O6 Sb2 W1 (P1̄), conduction electrons by HSE06 + SOC → Seebeck coefficient at 300 K (doping 1e+18 per cm³) -525 μV/K, Seebeck coefficient at 300 K (doping 1e+19 per cm³) -327 μV/K, Seebeck coefficient at 300 K (doping 1e+20 per cm³) -132 μV/K, Seebeck coefficient at 300 K (doping 1e+21 per cm³) -16 μV/K
Ba1 Cu1 Nd2 O5 (P4/mbm), evaluated at temperature T = 600 K by r2SCAN → cubic forces at classical thermal displacements percent of harmonic 21, four phonon percent of heat carrying phonons scattering 14, tunnelling percent of conductivity 26
rutile (TiO₂) by r2SCAN (remark: without LO-TO splitting) → highest zone-center phonon 811 cm⁻¹; vs lab value: highest zone-centre phonon 826 cm⁻¹ (rutile, Raman)
B2 O5 Sr2 (P2₁/c), evaluated at temperature T = 300 K by r2SCAN → lattice thermal conductivity within one 100 nm grain (a) 1.9 W/(m K), lattice thermal conductivity within one 100 nm grain (b) 1.8 W/(m K), lattice thermal conductivity within one 100 nm grain (c) 1.5 W/(m K)